Simulation summary

Crystal, Symmetry, System, Theory, Theoretical E_g^dir [eV], measured
Cs₂HgSn₃S₈, P2₁2₁2₁, geometry optimized at the r²SCAN+rVV10 level, r2SCANh, 2.61, band gap = 2.72 eV (orthorhombic)
monoclinic gallium(II) telluride, -, geometry optimized at the r²SCAN+rVV10 level, r2SCAN0, 2.52, band gap = 1.65 eV (room-temperature photoluminescence peak)
pseudo-hollandite TlCr₅Se₈, -, -, r2SCAN+D4, 0.68, -
AuI, P42/ncm, -, HSE06, 3.64, -
KGaSnSe₄, I222, -, PBE+D3, 1.52, "KGaSnSe4 (γ, cubic, Pa-3): band gap = 2.1 eV"
bismuth oxide iodate, Pca2₁, -, BLYP, 2.77, -
zinc-blende AlP, F-43m, on the r2SCAN structure, HSE06 with spin-orbit coupling, 4.13, smallest direct gap = 3.6 eV (298 K)
rock-salt rubidium bromide, -, geometry optimized at the r²SCAN+rVV10 level, PBEsol-1/2, 6.66, band gap = 7.4 eV (rocksalt)